## lithium zinc fluoride (Li4Zn2F9) in P-3c1
DFT (r2SCAN) results
volume per atom: 10 A^3/atom

## NaMnGeF5 in C2/c
r2SCAN+U results
volume per atom: 15 A^3/atom

## Ti2CoRh in P4/mmm
DFT (r2SCAN) results
volume per atom: 14 A^3/atom

## Sr-Ca-Mg compound SrCaMg in P4/nmm
DFT (r2SCAN) results
volume per atom: 41 A^3/atom

## copper tin sulfide (CuSn4S8) in F-43m
DFT (r2SCAN) results
volume per atom: 22 A^3/atom

## thallium copper scandium fluoride (TlCuScF6) in C2
DFT (r2SCAN) results
volume per atom: 17 A^3/atom

## Ba3P2Se8 in P2_1/c
r2SCAN+rVV10 results
volume per atom: 29 A^3/atom

## Pu-Co-Sn compound PuCoSn in P-62m
DFT (r2SCAN) results
volume per atom: 20 A^3/atom

## Ca-Pd-Al compound CaPd2Al10 in Cmcm
DFT (r2SCAN) results
volume per atom: 17 A^3/atom

## Ca2Ta2O6F in Fd-3m
DFT (r2SCAN) results
volume per atom: 13 A^3/atom
measured: volume 12.86 Å³/atom (diffraction)

## C35H24N2O14Rh2 in P-1
r2SCAN+rVV10 results
volume per atom: 11 A^3/atom

## RhPdB in Fdd2
DFT (r2SCAN) results
volume per atom: 12 A^3/atom

## BaPbHgO2I2 in Cm
r2SCAN+rVV10 results
volume per atom: 27 A^3/atom

## bismuth palladium oxide (BiPd2O4) in P-1
DFT (r2SCAN) results
volume per atom: 13 A^3/atom

## cesium sodium chromium iodide (Cs2NaCrI6) in P-3m1
r2SCAN+U+rVV10 results
volume per atom: 41 A^3/atom

## Ta4NiGe in I422
DFT (r2SCAN) results
volume per atom: 16 A^3/atom

## Ti-V-Al compound Ti3V2Al3 in Immm
DFT (r2SCAN) results
volume per atom: 16 A^3/atom

## vanadium oxide (V3O7) in Pmmn
r2SCAN+U+rVV10 results
volume per atom: 12 A^3/atom

## Ta-Co-Ga compound TaCo3Ga2 in P-3m1
DFT (r2SCAN) results
volume per atom: 13 A^3/atom

## Cu3Mo2O10 in P21/c
DFT (r2SCAN) results
volume per atom: 14 A^3/atom

## Li2HgPb in P4/mmm
DFT (r2SCAN) results
volume per atom: 20 A^3/atom

## CrMnZn2 in Pm
DFT (r2SCAN) results
volume per atom: 14 A^3/atom

## Sc-Ni compound Sc2Ni17 in R-3m
DFT (r2SCAN) results
volume per atom: 12 A^3/atom

## Ba2InGa3 in Cm
DFT (r2SCAN) results
volume per atom: 28 A^3/atom